compound, symmetry, functional, result, experimental value
lanthanum diarsenide (LaAs2), "P2_1/c, No. 14", Boltzmann equation in r2SCAN+rVV10, "share of the lattice thermal conductivity that is tunnelling between modes in r2SCAN with dispersion forces at 300 K 2.41 %; ratio of the best direction's lattice thermal conductivity to the worst's at 300 K by the Boltzmann equation in r2SCAN 1.31; lattice thermal conductivity in its worst direction at 300 K by the Boltzmann equation in r2SCAN 3.93 W/(m K); mean width of the phonons, as a share of their frequency, in r2SCAN with dispersion forces at 300 K 1.1 %; mean lattice thermal conductivity at 300 K by the Boltzmann equation in r2SCAN 4.58 W/(m K)", -
InGeTe3, "P-31m, No. 162", Boltzmann equation in r2SCAN+rVV10, "share of the lattice thermal conductivity that is tunnelling between modes in r2SCAN with dispersion forces at 300 K 5.89 %; ratio of the best direction's lattice thermal conductivity to the worst's at 300 K by the Boltzmann equation in r2SCAN 2.96; lattice thermal conductivity in its worst direction at 300 K by the Boltzmann equation in r2SCAN 0.76 W/(m K); mean width of the phonons, as a share of their frequency, in r2SCAN with dispersion forces at 300 K 2.7 %; mean lattice thermal conductivity at 300 K by the Boltzmann equation in r2SCAN 1.75 W/(m K)", "InGeTe3 (R-3): thermal conductivity = 0.75 W/(m K) (polycrystal, 95% dense, 295 K, laser flash)"
BaCu2Te2, "Pnma, No. 62", Boltzmann equation in r2SCAN+rVV10, "share of the lattice thermal conductivity that is tunnelling between modes in r2SCAN with dispersion forces at 300 K 38.65 %; ratio of the best direction's lattice thermal conductivity to the worst's at 300 K by the Boltzmann equation in r2SCAN 1.56; lattice thermal conductivity in its worst direction at 300 K by the Boltzmann equation in r2SCAN 0.39 W/(m K); mean width of the phonons, as a share of their frequency, in r2SCAN with dispersion forces at 300 K 7.8 %; mean lattice thermal conductivity at 300 K by the Boltzmann equation in r2SCAN 0.50 W/(m K)", "thermal conductivity = 2.3 W/(m K) (α-BaCu2S2 type, 300 K, as-prepared, degenerate semiconductor)"
InGe2Sb, "I-42d, No. 122", Boltzmann equation in r2SCAN+rVV10, "share of the lattice thermal conductivity that is tunnelling between modes in r2SCAN with dispersion forces at 300 K 0.92 %; mean width of the phonons, as a share of their frequency, in r2SCAN with dispersion forces at 300 K 0.5 %", -